InBNSb (R3m) by PBEsol (remark: without LO-TO splitting) → top optical phonon 903 cm⁻¹
B2AsSb (P-4m2) by SCAN → energy of formation 0.21 eV per atom
NiAs-type CuSn (P63/mmc), P = 2 GPa by PBEsol → calculated band gap 0.00 eV
wurtzite GaN (P63mc) by PBE → volume 12.1 Å³ per atom [measured: volume 11.52 Å³/atom (diffraction)]
wurtzite ZnS (P63mc), under biaxial strain of +1% in the (0001) plane by PBEsol → shear modulus (Hill average) 33.74 GPa, Young's modulus (Hill average) 87.97 GPa, elastic constant C11 121.5 GPa, elastic constant C12 55.46 GPa, elastic constant C13 43.74 GPa [measured: unstrained ZnS (P63mc): shear modulus 33.3 GPa (single crystal), Young's modulus 87.3 GPa (single crystal), C12 59 GPa (single crystal, ultrasonic), C13 50.9 GPa; unstrained ZnS (wurtzite (2H), P63mc): C11 124 GPa (single crystal, 298 K)]
InBiAu (F-43m) by PBEsol → density of states within about 0.2 eV of the Fermi level 0.601 states/eV per atom, mean Fermi velocity 8.059 10⁵ m/s, elastic constant C11 93.69 GPa, elastic constant C12 63.54 GPa, elastic constant C44 -3.27 GPa
AlWHfC (P-6m2) by revPBE → volume 14.9 Å³ per atom
Cu3Au-type Cu3Pt, under biaxial strain of +1.5% in the (111) plane by PBEsol → resistivity times mean free path, ρλ (in the basal plane) 9.816 10⁻¹⁶ Ω m², resistivity times mean free path, ρλ (along c) 7.900 10⁻¹⁶ Ω m², energy relative to the unstrained cell 5.243 meV/atom, mean in-plane stress, positive in tension 4.539 GPa
PdK2Cl4 (P4/mmm) by PBEsol → energy of formation -1.42 eV per atom [measured: formation enthalpy -1095 kJ/mol (298.15 K)]
HfZr3N4 (I4/mmm) by MACE-MPA-0 (machine-learned potential) (remark: without LO-TO splitting) → top optical phonon 490 cm⁻¹
NaN3 (R-3m) by PET-OMAD-S (machine-learned potential) → elastic constant C11 31.14 GPa, elastic constant C12 11.52 GPa, elastic constant C13 20.41 GPa, elastic constant C33 88.27 GPa, elastic constant C44 -4.35 GPa
15R-SiC (R3m) by LDA (remark: doubtful: it includes the strain energy of another functional's geometry) → energy relative to the zinc blende structure -1.07 meV/atom
Re2W3 (R-3m) by PBEsol (remark: without LO-TO splitting) → top optical phonon 184 cm⁻¹
cubic BAs, +2.4% axial strain along [001] at fixed cross-section by PBEsol → energy relative to the unstrained cell 6.581 meV/atom, uniaxial stress, positive in tension 6.479 GPa
Nb2TaC3 (P-3m1) by PBEsol → volume 11.0 Å³ per atom
In2Au (Fm-3m) by RPBE → volume 26.5 Å³ per atom [measured: volume 22.91 Å³/atom (diffraction)]